crystal; space group; case; functional; remark; magnetization M [μB per atom]; measured
cubic Cr3Al; Pm-3n; keeping the Cr3Si lattice; AM05; -; 0.00; -
eta-Mn3N2; -; -; r2SCAN+rVV10; -; 0.00; -
monoclinic Ta2CrMn2Re; C2/m; -; AM05; -; 0.45; -
MnCuPtAu; Pmmm; on the lattice of MnIrPtAu; HSEsol; -; 0.00; -
tetragonal LaTi2InC; P4/mmm; -; r2SCAN+SOC; -; 0.34; -
monoclinic Mn4FeGa; C2/m; -; DFT (PBEsol); doubtful; 0.46; -
hexagonal YCu; P6_3/mmc; keeping the YPt lattice; r2SCAN meta-GGA; -; 0.20; -
trigonal CoP2O6; P-31m; -; r2SCAN meta-GGA; not the ground state; 0.33; -
monoclinic V3GaO8; Cm; -3.6% [010] uniaxial strain; HSE06 hybrid DFT; -; 0.17; -
tetragonal Cu2InCoSe4; I-42m; -; HSE06 hybrid DFT; -; 0.25; -
cubic ErCu4Zn; F-43m; -; HSE06 hybrid DFT; -; 0.51; -
cubic CrNb; Pm-3m; keeping the TiNb lattice; DFT (PBEsol); -; 0.00; -
FeGa2Se4; I-4; -; HSE06 hybrid DFT; -; 0.57; -
orthorhombic Mn3CoB2; Fmm2; -; DFT (PBEsol); -; 0.40; -
quaternary Heusler MnCoNiSn; F-43m; -; AM05; -; 1.17; saturation moment per atom = 1.2 μB (5 K, magnetisation isotherm to 50 kOe)
triclinic CoSnCl5F; P1; -; HSE06 hybrid DFT; -; 0.38; -
cubic Cr3Si; Fm-3m; +0.8% [001] uniaxial strain; DFT (PBEsol); -; 0.24; -
monoclinic MgV2Cl6; C2/m; -; HSE06+D3(BJ); not the ground state; 0.67; -
cubic CrCu3Te4; P-43m; -; r2SCAN meta-GGA; -; 0.14; -
Cu3Au-type MnNi3; -; +1% [001] uniaxial strain; DFT (PBEsol); -; 1.14; unstrained MnNi3 (Cu3Au type (L1_2), Pm-3m): saturation moment per atom = 1.02 μB
trigonal Ta2VPd9; P-3m1; -; DFT (PBEsol); -; 0.25; -
tetragonal YCoC; P4_2/mmc; -; HSE06 hybrid DFT; -; 0.65; -
tetragonal AgMn2GaTe4; I-42m; keeping the AgMn2InTe4 lattice; DFT (PBEsol); -; 0.00; -
trigonal V3S5Se; P3m1; keeping the Mo3S5Se lattice; rVV10; -; 0.30; -